Simulation summary

Formula; Symmetry; Case; Functional; Remark; Result; observed
sodium yttrium indium iodide (NaYIn2I6); R3; -; r2SCAN meta-GGA; -; cell volume per atom 43.1 Å3/atom; -
Pt-Pd-Cu compound PtPd4Cu3; Pmmm; -; r2SCAN meta-GGA; -; cell volume per atom 13.8 Å3/atom; -
Mn-Fe-Co-Pd compound MnFeCo3Pd3; P4mm; -; MACE-MPA-0 (machine-learned potential); -; ΔEf -0.02 eV atom⁻¹; -
lithium cobalt iridium telluride (Li4Co3IrTe8); R-3m; -; r2SCAN meta-GGA; -; cell volume per atom 26.2 Å3/atom; -
Cu2AlGaSe4; I-4; -; r²SCAN0; -; computed bandgap 2.68 eV; CuAl0.5Ga0.5Se2 (alloy): band gap 2.21 eV (single crystal, 10 K, from A exciton series, wavelength-modulated reflectivity)
Y-Ni-Zn-Al compound Y3NiZn2Al3; P-62m; -; DFT-LDA; -; mean density of states in a window of roughly ±0.2 eV centred on EF 0.707 states/eV per atom; -
C40 VSi2; -; -; WC; -; mean density of states in a window of roughly ±0.2 eV centred on EF 0.581 states/eV per atom; -
Li2TiN2; P-3m1; -; r²SCAN+SOC; -; ΔEf -1.23 eV atom⁻¹; -
Cu2AgAsTe4; I-42m; -; PET-MAD-S 1.6 (machine-learned potential); -; lowest zone-center optical phonon frequency (negative if imaginary) 40.07 cm^-1; -
ZnCd4STe4; R3m; -; r2SCAN meta-GGA; -; computed bandgap 0.77 eV; -
Cr-Pt-Zn compound CrPt12Zn3; P4/mmm; -1.5% biaxial strain in the (001) plane; HSE06 hybrid DFT; -; magnetic moment per atom 0.16 μB/atom; -
GaBiSO6; P312; -; SCAN+rVV10; -; hole effective mass mh* harmonically averaged over directions 0.600 m₀; -
HfMnRhFe; F-43m; -; PBEsol+DMFT; -; "largest long-lived d-shell local moment in the paramagnetic state 3.575 Bohr magnetons; maximum instantaneous local moment of a d shell 3.737 Bohr magnetons"; -
TiAlS3; Pnma; -; HSE06 hybrid DFT; -; largest atomic spin magnetic moment 0.895 Bohr magnetons; -
tin cadmium telluride (SnCd4Te5); R3m; -; vdW-DF-C09; doubtful: it includes the strain energy of another functional's geometry; ΔEf -0.20 eV atom⁻¹; -
CoHgC4N4Se4; I-4; -0.8% biaxial strain in the (001) plane; DFT-LDA; -; largest atomic spin magnetic moment 2.373 Bohr magnetons; -
Mn-Au-Al compound MnAu3Al; P21/m; -; r²SCAN+rVV10; doubtful: it includes the strain energy of another functional's geometry; ΔEf -0.34 eV atom⁻¹; -
Li2SiSe2S; Cmc21; -; MACE-MPA-0 (machine-learned potential); -; "Voigt–Reuss–Hill shear modulus 11.42 GPa; Young's modulus (Voigt–Reuss–Hill average) 30.02 GPa; νH 0.315; polycrystalline longitudinal elastic wave velocity vl 3.831 km/s; transverse sound velocity vt of the polycrystalline aggregate 1.992 km/s; elastic Debye temperature θD 235.8 K"; -
Sn2TiS4Se2; P-3m1; -; rev-vdW-DF2; -; computed bandgap 0.25 eV; -
atokite (SnPd3); -; -1% biaxial strain in the (001) plane; r2SCAN meta-GGA; -; cell volume per atom 15.9 Å3/atom; unstrained SnPd3 (Pm-3m): volume 15.71 Å³/atom (diffraction)
Pb4SnS2Se3; R-3m; -1% biaxial strain in the (0001) plane; r2SCAN meta-GGA; -; cell volume per atom 27.6 Å3/atom; -
vanadium titanium oxide (V2Ti2O7); Fd-3m; on the lattice of Al2Ti2O7; BLYP; -; "mean density of states in a window of roughly ±0.4 eV centred on EF 0.255 states/eV per atom; DOS spin polarization near EF 87.02 %; largest atomic spin magnetic moment 1.893 Bohr magnetons"; -
Hf-Fe-Co compound Hf3FeCo2; P4/mmm; -; PBEsol+SOC; doubtful; magnetic moment per atom 0.21 μB/atom; -
Cd6S2SeTe3; P3m1; -; mTASK; -; hole effective mass mh* harmonically averaged over directions 0.354 m₀; -